DFT results

[rev-vdW-DF2] Pt₃TeS₃Se₂ (space group P3m1, no. 156): density of states within about 0.2 eV of the Fermi energy = 0.290 states/eV per atom
[GGA-PBEsol] Al₂BAs₃ (space group Imm2, no. 44), applied [001]–[100] shear of +0.75% (remark: doubtful): εs = 12.2
[PET-OMAD-S (machine-learned potential)] BaAu2HfTe4 (space group I222) (remark: without LO-TO splitting): top zone-centre optical mode = 189 cm^-1
[r2SCAN+SOC] AuAgGa₂ (space group Cmcm, no. 63) (remark: doubtful: it includes the strain energy of another functional's geometry): formation energy per atom = -0.07 eV/atom
[PET-OMAD-S (machine-learned potential)] InBi₂ (space group P6/mmm, no. 191), [11̄00] axis strained uniaxially by -0.8%: elastic strain energy = 0.079 meV/atom, tension-positive uniaxial stress = -0.115 GPa
[HSE] Fe₇Ni (space group I4/mmm, no. 139): net spin moment = 2.55 μB per atom
[DFT-LDA] TiFe₂Zn (space group P4/mmm, no. 123): net spin moment = 0.61 μB per atom
[HSE] W₂Ru₅Ir (space group Amm2, no. 38) (remark: without LO-TO splitting): top zone-centre optical mode = 266 cm^-1
[GGA-PBEsol] vanadium tetraphosphide (space group C2/c, no. 15), (100)-plane biaxial strain: +1.5%: density of states within about 0.2 eV of the Fermi energy = 0.465 states/eV per atom, elastic strain energy = 5.090 meV/atom, mean in-plane stress σ∥ (positive = tensile) = 3.481 GPa
[r2SCAN+rVV10] ZrNb₃Se₈ (space group R3̄m, no. 166): calculated VBM–CBM gap = 0.00 eV
[HSE] Ga3N2As (space group R32): electron band mass = 0.25 m₀
[HSE] rubidium hexafluorotantalate (space group R3̄m, no. 166): calculated direct gap Eg,dir = 8.552 eV, median optical transition energy = 14.99 eV
[r²SCAN] Mn₄AlC₂As (space group P6̄m2, no. 187), FM state: formation energy per atom = -0.14 eV/atom
[PBEsol+DMFT] TaAu₂Pd (space group Pmmn, no. 59): max. long-lived d moment (PM state) = 0.000 Bohr magnetons, largest instantaneous d-electron local moment = 0.775 Bohr magnetons, m*/m_band = 1.005
[Stillinger-Weber (force field)] Zn₇S₅SeTe (space group R3m, no. 160), [0001] axis strained uniaxially by +1.5%: cell volume per atom = 21.9 Å^3/atom
[GGA-PBEsol] CoPtO4 (space group I41md), spins ferromagnetic (remark: doubtful): cell volume per atom = 9.7 Å^3/atom
[rVV10] C₆N₆O₃ (space group P2₁, no. 4), (001)-plane biaxial strain: +1.5%: cell volume per atom = 12.9 Å^3/atom
[r²SCAN] lithium peroxide (space group F4̄3m, no. 216): cell volume per atom = 10.4 Å^3/atom; vs experiment: LiO (P63/mmc): volume = 8.47 Å³/atom (diffraction)
[HSE06+D3] carbon tetraiodide (space group I4̄2m, no. 121): unit-cell parameter a = 6.453 Å, length of lattice vector c = 9.772 Å, mass density = 4.241 g/cm3, mean nearest-neighbor separation = 2.151 Å; vs experiment: a = 6.42, c = 9.576 Å (298 K, neutron powder diffraction); CI4 (cubic, P-43m): density = 4.32 g/cm³
[MS-B86bl] TaRuPt₄ (space group F4̄3m, no. 216): spin polarization near EF = -0.64 %, largest on-site spin moment = 1.275 Bohr magnetons
[GGA-PBEsol] AmBi (space group R-3m): formation energy per atom = -0.61 eV/atom
[r²SCAN] Ge₅TeSe₄ (space group C2/m, no. 12), under 3 GPa: unit-cell parameter a = 13.13 Å, b = 3.968 Å, length of lattice vector c = 9.709 Å, mass density = 6.081 g/cm3, mean nearest-neighbor separation = 2.749 Å, average distance from the Ge site to its 6 nearest neighbors = 2.805 Å
[HSE06+D3] LiO₂Br (space group P4₂/ncm, no. 138), (001)-plane biaxial strain: +2.4%: calculated VBM–CBM gap = 3.32 eV
[HSE06+D3] C2H3P (space group Cmc21), at 4.5 GPa (remark: without LO-TO splitting): top zone-centre optical mode = 3082 cm^-1